Ir3Te4Se4 [P-1]; PBEsol; lattice parameter a: 6.099 angstrom; b lattice parameter: 6.147 angstrom; c lattice constant: 6.267 angstrom
TaWS4 [P-3m1], neutral S vacancy (site 1 of 4), 36-atom cell, from the pure elements; PBE+D3(BJ); E_form: 3.21 eV
WMoS2Se2 [Cm]; HSE06@PBE; computed largest Eg near the Fermi energy: 1.234 eV; computed energy gap between occupied and unoccupied states: 1.234 eV; vs lab value: WMoS2Se2 (alloy, P63/mmc): optical gap = 1.74 eV (nanostructure, UV-Vis absorbance)
RbYCdAs2 [Cmc21], (010) surface, 22.5 Å film; PBE+rVV10L; IP: 3.52 eV
Tl2Ga2SSe3 [P3m1]; HSEsol; computed largest Eg near the Fermi energy: 0.410 eV; computed energy gap between occupied and unoccupied states: 0.410 eV
Hf3Co2RuB3 [Amm2]; PBEsol; computed band gap Eg: 0.00 eV
CoNiB2(100) slab [Pmn21], 4.5 Å film; LDA; total density of states (TDOS) at EF: 0.725 states/eV per atom
TlYS2 [R-3m]; r2SCAN; computed band gap Eg: 1.78 eV
NiFe(10-10) slab [R-3m], 5.7 Å film; PBE; magnetic moment per atom: 1.72 μB/atom
beta-tritin tetranitride(0001) slab [P63/m], 3.5 Å film; r2SCAN; IP: 6.28 eV; vs lab value: Sn3N4 (Fd-3m): ionisation energy = 5.9 eV (film)
SnGe [P3m1], neutral Ge vacancy (site 2 of 3), 24-atom cell, Ge-rich; PBEsol (remark: doubtful); E_form: 0.55 eV
HfSn2S6, two-dimensional crystal; PBE; computed band gap Eg: 1.03 eV
Mg2SiO4 [Fd-3m]; RPBE (remark: doubtful: it includes the strain energy of another functional's geometry); formation energy per atom: -2.57 eV atom⁻¹; vs lab value: formation enthalpy = -2133 kJ/mol (γ, 298 K)
InGaP2 [Pm], Sn at the P position (site 4 of 6), 1 in 12; SCAN; computed energy gap between occupied and unoccupied states: 0.000 eV
PbFCl-type SrFBr(100) slab, 10.5 Å film; HSE06@PBE; conduction band minimum below the vacuum level: 1.31 eV
CoTaNbO6 [Cm]; PBEsol; Ta–neighbour distance averaged over the 6 closest atoms: 2.013 angstrom; Nb–neighbour distance averaged over the 6 closest atoms: 2.023 angstrom
InAlS3 [P63/mmc], Sn substituting for In, 12.5% Sn; r2SCAN (remark: doubtful: the moment doesn't fit the electron count, so bands are partly filled on this k-mesh); net μ_spin per cell: 0.556 μ_B; largest atomic spin magnetic moment: 0.127 μ_B
AlIn5As6 [Cm], (010) surface, 19.2 Å film; PBE (remark: doubtful: it includes the strain energy of another functional's geometry); specific surface energy: 0.49 J/m2
LiVO2 [R-3m], (11-20) surface, 6.9 Å film; PET-MAD-S 1.6 (machine-learned potential); specific surface energy: 1.59 J/m2
SnGeSeTe [Pm], two-dimensional crystal, 2 layers; HSE06@PBE; computed band gap Eg: 0.50 eV
Mg3Ru2(001) slab [P4132], 7.0 Å film; LDA; DOS within ~0.2 eV of EF: 0.528 states/eV per atom
antifluorite dilithium telluride(311) slab, 11.8 Å film; PBE; specific surface energy: 0.53 J/m2
Ca4In4SbAs3 [R3m]; PBEsol; computed band gap Eg: 0.00 eV
SnGeS2 [Pmc21], sheet, 1 layer; rev-vdW-DF2; computed band gap Eg: 1.49 eV